Calculated properties

hybrid DFT (HSE06) predicts that a neutral P-site vacancy (site 2 of 3) in AlIn6P3As4 (No. 8) (42-atom host supercell) has a mean density of states in a window of roughly ±0.4 eV centred on E_F of 0.306 states/eV per atom.
hybrid DFT (HSE06) gives the (100) surface of FrLiPo (P4/nmm) (10.3 Å film) an avg. NN distance r_NN of 3.144 Å, a slab thickness between the outermost nuclei of 8.267 Å and a shortest interatomic distance of 2.840 Å.
hybrid DFT (HSE06) gives N substituting for O in UOTe (P4/nmm) (1 in 8) (remark: doubtful: it includes the strain energy of another functional's geometry) a substitution energy of 3.30 eV.
DFT (r2SCAN) predicts that WTaZrHfSi2 (No. 31) has a mean density of states in a window of roughly ±0.4 eV centred on E_F of 0.257 states/eV per atom and a ΔE_mix vs. Pmn21 Hf2TaWSi2 and Pmn21 Zr2TaWSi2 of 0.372 meV atom⁻¹.
DFT (PBEsol) gives S incorporated on the C sublattice (next to 3 Hf and 3 Zr) in Zr3Hf4C2N5 (No. 8) (on 1 of 6 sublattice sites) a mean density of states in a window of roughly ±0.4 eV centred on E_F of 0.291 states/eV per atom.
PBEsol+D3(BJ) predicts that Cu2MgSiS2Se2 (No. 42) has a formation enthalpy of -0.63 eV atom⁻¹.
In the lab, SnO2 (rutile, P42/mnm) shows an electron affinity of 4.5 eV (approximate, from conduction band minimum versus vacuum). HSE06@PBE gives a sheet of SnO2 (P-3m1) (3 layers) an E_vac − E_CBM of 5.67 eV.
DFT (r2SCAN) gives Zr incorporated on the Sr sublattice in Ag5Sr (No. 216) (on 1 of 4 sublattice sites) a mean density of states in a window of roughly ±0.4 eV centred on E_F of 0.441 states/eV per atom.
DFT (r2SCAN) gives Ni incorporated on the vanadium sublattice in CsCl-type RuV (on 1 of 16 sublattice sites) a cell length a of 2.981 Å, an average distance from the dopant site to its 8 nearest neighbors of 2.635 Å and a volumetric strain based on volume per atom of -0.539 %.
HSEsol predicts that NiMnN2 (No. 122) has a theoretical band gap E_g of 0.00 eV.
MS0 gives Cr incorporated on the Mo sublattice in PdMoTi2 (No. 123) (on 1 of 8 sublattice sites) a mean density of states in a window of roughly ±0.4 eV centred on E_F of 0.697 states/eV per atom.
hybrid DFT (HSE06) gives an Ag2ThBa2Se5(100) slab (No. 12) (film thickness 6.3 Å) a theoretical band gap E_g of 1.18 eV.
In the lab, PtS2 (P-3m1) shows a band gap of 0.7 eV (powder, quoted from Hulliger). hybrid DFT (HSE06) gives 1T-platinum disulphide a theoretical widest DOS gap near the Fermi level E_F of 1.365 eV and a theoretical gap between the highest occupied and lowest unoccupied levels of 1.365 eV.
DFT (r2SCAN) predicts that SrBa2STeSe (No. 6) has an average volume per atom of 35.9 Å3/atom.
DFT (PBEsol) gives the (100) surface of CdZnO2 (Pna21) (11.8 Å film) an ionization potential (IP) of 5.64 eV.
PET-OMAD-S (machine-learned potential) gives Mg2Ag3In (Cmmm) a VRH shear modulus G of 20.30 GPa, a Young's modulus (Voigt–Reuss–Hill average) of 55.60 GPa and a Hill-averaged Poisson ratio of 0.370.
SG4 gives a neutral Al-site vacancy (next to 10 Al and 1 Mn) in Al12CoMn (No. 38) (42-atom host supercell) a mean density of states in a window of roughly ±0.4 eV centred on E_F of 0.334 states/eV per atom.
SevenNet-l3i5 (machine-learned potential) gives PbSnCd2Ag4Te8 (No. 38) a formation enthalpy of -0.21 eV atom⁻¹.
DFT (r2SCAN) gives neutral antisite Se on the Te sublattice (site 1 of 3) in Pb4SeTe3 (No. 6) (32-site supercell, all Δμ = 0 relative to the elemental phases) a ΔE_f of -0.23 eV.
DFT (r2SCAN) predicts that Zr incorporated on the Ca sublattice in Pd4Ca2Ge3Si (No. 21) (on 1 of 6 sublattice sites) (remark: doubtful) has a substitution energy of 0.79 eV.
hybrid DFT (HSE06) predicts that an AuNiY(001) slab (No. 14) (film thickness 13.7 Å) has a theoretical band gap E_g of 0.00 eV.
In experiments on V2O4 (monoclinic distorted rutile, P21/c), the formation enthalpy is -341.2 kcal/mol (298.15 K). DFT (PBEsol) predicts that vanadium(IV) oxide (VO2) (No. 61) has a formation enthalpy of -2.42 eV atom⁻¹.
hybrid DFT (HSE06) gives MgGeNb2O8 (Cm) a theoretical widest DOS gap near the Fermi level E_F of 4.872 eV and a theoretical gap between the highest occupied and lowest unoccupied levels of 4.872 eV.
DFT (r2SCAN) predicts that Mg5Au4Ge (P4/mmm) has a formation enthalpy of -0.50 eV atom⁻¹.
DFT (PBEsol) gives Pt5Ru3 (No. 123) a mean density of states in a window of roughly ±0.4 eV centred on E_F of 1.276 states/eV per atom.
PET-MAD-S 1.6 (machine-learned potential) predicts that Ti7VCN7 (R3m) has a formation enthalpy of -1.79 eV atom⁻¹.
DFT (r2SCAN) gives Sc substituting for Sr in SrCu2B2O6 (I4/mcm) (1 in 4) (remark: not the ground state) a substitution energy of 0.33 eV.
In experiments on SiBiTe3 (R-3), the band gap is 0.25 eV (infrared absorption edge). sX-LDA gives SiBiTe3 (R-3) a theoretical band gap E_g of 1.07 eV.
HSE12 predicts that a (0001)-oriented surface of bismuth sulphide (Bi2S3) (No. 167) (film thickness 6.2 Å) has an ionization potential (IP) of 5.47 eV.
DFT (PBEsol) gives neutral O in an interstitial position in Al4GaIn3Sb8 (No. 6) (32-atom host supercell) a theoretical widest DOS gap near the Fermi level E_F of 0.353 eV and a theoretical gap between the highest occupied and lowest unoccupied levels of 0.353 eV.
r2SCAN+rVV10 predicts that a Ga2Ni2ScLa(10-10) slab (No. 164) (film thickness 14.7 Å) (remark: doubtful: the cells may differ in a second way, such as a distortion that only some of them made, so their differences needn't come from the stated change) has a mean density of states in a window of roughly ±0.2 eV centred on E_F of 0.689 states/eV per atom.
DFT (r2SCAN) predicts that a neutral O-site vacancy (site 1 of 4) in Cd3LiRbO4 (No. 8) (27-site supercell, all Δμ = 0 relative to the elemental phases) has a ΔE_f of 3.18 eV.